First-principles data

KTaO3 (potassium tantalum oxide) (R-3) by MACE-MPA-0 (machine-learned potential) → formation enthalpy -2.80 eV atom⁻¹; vs experiment: KTaO3 (perovskite, Pm-3m): formation enthalpy -1408 kJ/mol (powder, calorimetry)
Pd-Al compound Pd2Al (Pnma), Au atom occupying an Al lattice site, on 1 of 8 sublattice sites by DFT (LDA) → mean density of states in a window of roughly ±0.4 eV centred on E_F 0.372 states/eV per atom
K2NaNbSe4, (100) film, about 12 Å thick (on the ordered crystal's own axes), with S for the outermost Se by DFT (LDA) → ionization potential 5.71 eV
V-Zn-Ga compound VZn3Ga3 (R-3m), neutral vanadium-site vacancy, cell size N_atoms = 28 by HISS → mean density of states in a window of roughly ±0.4 eV centred on E_F 0.256 states/eV per atom
Ga4AlP3As2 (R3m), (11-20) surface, 5.9 Å film by TM → CBM depth below vacuum 4.95 eV
Ta2NbW3Mo6 (Immm) by DFT-PBEsol → elastic-constant Debye temperature T_D 394.8 K
MgB4 (magnesium boride) (Pnma), Ta atom occupying a Mg lattice site, on 1 of 8 sublattice sites by SCAN → total spin moment per cell 0.926 μB, max. atomic spin moment m_s 0.445 μB
AgHg2I5 (P1), neutral I interstitial, 32-atom cell, from the pure elements by optB88-vdW (remark: doubtful: it includes the strain energy of another functional's geometry) → energy of formation -0.80 eV